DFT results

Formula  Space group  System  Functional  Remark  Result  measured
hafnium zirconium nickel antimonide (Hf₂ZrNi₄Sb₄)  I4̄2m, No. 121  neutral antisite Sb on the Hf sublattice (Sb_Hf), 33-atom simulation cell  HSE06  -  calculated max. energy gap near E_F 0.451 eV; calculated highest occupied to lowest unoccupied eigenvalue gap 0.000 eV  -
zinc gallium oxide (ZnGa₂O₄)  Imma, No. 74  -  r2SCAN  -  calculated max. energy gap near E_F 2.084 eV; calculated highest occupied to lowest unoccupied eigenvalue gap 2.084 eV  -
strontium beryllium fluoride (SrBeF₄)  P2₁/c, No. 14  Cu dopant on a Be site (Cu_Be), 1 out of 8  HSEsol  -  calculated max. energy gap near E_F 4.662 eV; calculated highest occupied to lowest unoccupied eigenvalue gap 4.662 eV; total spin magnetic moment of the cell 1 μ_B; largest on-site spin moment 0.818 μ_B  -
magnesium telluride (MgTe)  Imm2, No. 44  neutral vacant Te site (Va_Te), +0.5% biaxial strain in the (110) plane, 32-atom supercell  PBE0@PBE  -  calculated max. energy gap near E_F 3.079 eV; calculated highest occupied to lowest unoccupied eigenvalue gap 3.079 eV  undoped MgTe (F-43m): band gap = 3.5 eV (quoted in the Experimental column of Table 1)
Bi₃O₄Br  P4/mmm, No. 123  neutral vacant Bi site (Va_Bi) (8-fold site), 32-atom simulation cell  r2SCAN  -  calculated max. energy gap near E_F 0.804 eV; calculated highest occupied to lowest unoccupied eigenvalue gap 0.000 eV  -
WMoS₃Se  -  neutral antisite S on the W sublattice (S_W) in a sheet, 36-atom simulation cell  r2SCAN+SOC  doubtful  calculated max. energy gap near E_F 0.532 eV  -
cesium indium fluoride (CsInF₃)  R3̄, No. 148  O dopant on a F site (O_F), 1 out of 18  HSE06  doubtful: the k-mesh, or the interpolation on it, may be too coarse  calculated max. energy gap near E_F 0.919 eV; total spin magnetic moment of the cell 0.500 μ_B; largest on-site spin moment 0.251 μ_B  -
Rb₄Sr₈Bi₄O₁₉F  Fmmm, No. 69  -  TPSSh  -  calculated max. energy gap near E_F 1.719 eV; calculated highest occupied to lowest unoccupied eigenvalue gap 0.000 eV  -
monoclinic In₂Ge₂O₇  -  Ta dopant on an In site (Ta_In), doped with 16.7% tantalum  HSE06  -  calculated max. energy gap near E_F 3.416 eV; calculated highest occupied to lowest unoccupied eigenvalue gap 0.000 eV  undoped In2Ge2O7 (C2/m): band gap = 4.43 eV
yttrium bromide (YBr₃)  -  2D slab  HSEsol  -  calculated max. energy gap near E_F 5.339 eV; calculated highest occupied to lowest unoccupied eigenvalue gap 5.339 eV  -
CdGa₄Sb₄Se  Cm, No. 8  -  r2SCAN  -  calculated max. energy gap near E_F 0.396 eV; calculated highest occupied to lowest unoccupied eigenvalue gap 0.396 eV  -
magnesium tin zinc oxide (Mg₃Sn₂ZnO₆)  Pm, No. 6  neutral vacant Sn site (Va_Sn) (site 1 of 2), 24-atom simulation cell  vdW-DF2  -  calculated max. energy gap near E_F 1.335 eV; calculated highest occupied to lowest unoccupied eigenvalue gap 0.713 eV  -
lithium lanthanum iron oxide (LiLa₂FeO₆)  R3̄, No. 148  neutral vacant La site (Va_La), 40-atom simulation cell  r2SCAN+rVV10  not the ground state  calculated max. energy gap near E_F 0.828 eV; calculated highest occupied to lowest unoccupied eigenvalue gap 0.251 eV  -
magnesium hafnium tin oxide (Mg₄HfSnO₈)  F4̄3m, No. 216  neutral vacant Mg site (Va_Mg), 28-atom simulation cell  HISS  -  calculated max. energy gap near E_F 2.174 eV; calculated highest occupied to lowest unoccupied eigenvalue gap 2.025 eV; total spin magnetic moment of the cell 2 μ_B; largest on-site spin moment 0.509 μ_B  -
high-pressure clinoenstatite (MgSiO₃)  C2/c, No. 15  Sb dopant on a Si site (Sb_Si), doped with 25% antimony  PBEsol  -  calculated max. energy gap near E_F 2.292 eV; calculated highest occupied to lowest unoccupied eigenvalue gap 0.000 eV  undoped MgSiO3 (enstatite, Pbca): band gap = 8.8 eV (300 K, normal-incidence specular reflectance)
layered Li₂Ti₃O₇  -  -  SOGGA  -  calculated max. energy gap near E_F 3.108 eV; calculated highest occupied to lowest unoccupied eigenvalue gap 3.108 eV  -
CsPb2Cl5  Immm  neutral Cl vacancy (4-fold site), 32-atom cell  HSE06  -  calculated max. energy gap near E_F 2.633 eV; calculated highest occupied to lowest unoccupied eigenvalue gap 1.026 eV; total spin magnetic moment of the cell 1 μ_B; largest on-site spin moment 0.164 μ_B  CsPb2Cl5 (I4/mcm): optical gap = 4.27 eV (from a direct Tauc plot, at an unstated temperature, by optical absorption, on a thin single-crystal plate)
magnesium boride (MgB₇)  C2/m, No. 12  Sr dopant on a Mg site (Sr_Mg) (2-fold site), 1 out of 8  PBEsol  -  calculated max. energy gap near E_F 1.370 eV; calculated highest occupied to lowest unoccupied eigenvalue gap 1.370 eV  undoped MgB7 (Imma): band gap = 1.9 eV (single crystal, UV-vis spectroscopy)
cesium strontium fluoride (CsSrF₃)  P4/mbm, No. 127  neutral antisite Sr on the Cs sublattice (Sr_Cs), 40-atom simulation cell  HSE06  -  calculated max. energy gap near E_F 7.774 eV; calculated highest occupied to lowest unoccupied eigenvalue gap 0.000 eV  -
CdAlSbTe  R3m, No. 160  Zn dopant on a Cd site (Zn_Cd), 1 out of 7  HSE06  -  calculated max. energy gap near E_F 1.750 eV; calculated highest occupied to lowest unoccupied eigenvalue gap 1.750 eV  -
Ti₃Pt₃GeSi₂  Imm2, No. 44  neutral vacant Ti site (Va_Ti) (site 1 of 2), 36-atom simulation cell  HSE06  -  calculated max. energy gap near E_F 0.712 eV  -
cesium potassium rhodium chloride (Cs₂KRhCl₆)  Fm3̄m, No. 225  Tl dopant on a K site (Tl_K), 1 out of 4  r2SCAN  -  calculated max. energy gap near E_F 1.976 eV; calculated highest occupied to lowest unoccupied eigenvalue gap 1.976 eV  -
aluminum antimonide (AlSb)  F4̄3m, No. 216  Ni dopant on an Al site (Ni_Al), 1 out of 27  HSE06  doubtful: the k-mesh, or the interpolation on it, may be too coarse  calculated max. energy gap near E_F 0.734 eV; total spin magnetic moment of the cell 3 μ_B; largest on-site spin moment 1.157 μ_B  undoped AlSb (sphalerite, F-43m): band gap = 1.6 eV (298 K)
La₂Zr₂GeO₉  C2/m, No. 12  P dopant on an O site (P_O) (site 3 of 7), 1 out of 18  HSE06  -  calculated max. energy gap near E_F 1.431 eV; calculated highest occupied to lowest unoccupied eigenvalue gap 1.431 eV; total spin magnetic moment of the cell 1 μ_B; largest on-site spin moment 0.413 μ_B  -
BiSF  Pnma  Sb substituting for Bi, 1 in 8  HSE06+D3(BJ)  -  calculated max. energy gap near E_F 2.533 eV; calculated highest occupied to lowest unoccupied eigenvalue gap 2.533 eV  -
HfGeO4  I41/a  Re substituting for Hf, 1 in 10  HSE06  -  calculated max. energy gap near E_F 2.811 eV; calculated highest occupied to lowest unoccupied eigenvalue gap 2.811 eV; total spin magnetic moment of the cell 1 μ_B; largest on-site spin moment 0.645 μ_B  -
lithium yttrium sulfide (LiYS₂)  I4₁/amd, No. 141  neutral antisite Y on the Li sublattice (Y_Li), 32-atom simulation cell  r2SCAN  doubtful: the moment doesn't fit the electron count, so bands are partly filled on this k-mesh  calculated max. energy gap near E_F 1.808 eV; calculated highest occupied to lowest unoccupied eigenvalue gap 0.000 eV  -
yttrium hafnium oxide (Y₂HfO₅)  C2/c, No. 15  neutral vacant O site (Va_O) (site 3 of 3), 32-atom simulation cell  HSE06  -  calculated max. energy gap near E_F 3.571 eV; calculated highest occupied to lowest unoccupied eigenvalue gap 2.089 eV  -
W4STe7  P3m1  neutral Te vacancy (site 7 of 7), 36-atom cell  HSE06  -  calculated max. energy gap near E_F 0.237 eV; calculated highest occupied to lowest unoccupied eigenvalue gap 0.237 eV  -
zinc-blende ZnSe  F-43m  Fe substituting for Zn, 1 in 27  DD-r2SCANH  doubtful  calculated max. energy gap near E_F 2.770 eV  undoped ZnSe (zincblende, F-43m): band gap = 2.7 eV (298 K)
Pb2Sn8Se5Te5  P1  -  HSE12s  -  calculated max. energy gap near E_F 0.295 eV; calculated highest occupied to lowest unoccupied eigenvalue gap 0.295 eV  -
Cd₅S₃Te₂  Cm, No. 8  Cl dopant on a S site (Cl_S) (site 3 of 3), 1 out of 9  HSE06  -  calculated max. energy gap near E_F 1.159 eV; calculated highest occupied to lowest unoccupied eigenvalue gap 0.000 eV  CdS0.6Te0.4 (alloy): optical gap = 1.54 eV (film, direct allowed transition, Tauc plot)